Computed values

crystal	space group	case	theory	calculated Eg^dir [eV]	experimental value
Ta2Zn2O7	Fd-3m	-	HSE06@PBE	3.468	-
cubic barium stannate	-	-	DFT (PBEsol)	1.277	smallest direct gap 3.57 eV (cubic perovskite, single crystal, 300 K, STEM-EELS)
zinc-blende CdTe	F-43m	+2% biaxial strain in the (111) plane	GW (G0W0 from PBE)	1.205	unstrained CdTe (F-43m): band gap 1.45 eV (bulk)
Ruddlesden-Popper strontium orthostannate	I4/mmm	+0.8% biaxial strain in the (110) plane	DFT (PBEsol)	3.090	unstrained Sr2SnO4 (Cmce): optical gap 4.6 eV (roughly, at an unstated temperature, by optical absorption)
KNbO3	Amm2	started as Pm	revPBE	3.076	-
vacancy-ordered double perovskite cesium tellurium chloride	-	-0.8% uniaxial strain along [110]	RPBE+D3(BJ)	2.891	-
AlN (aluminum nitride)	P6_3/mmc	+1.5% uniaxial strain along [11-20], other dimensions held	DFT (PBEsol)	4.847	AlN (F-43m): smallest direct gap 5.93 eV (film, spectroscopic ellipsometry)
Ge7Si5	Cm	-	AM05	0.412	-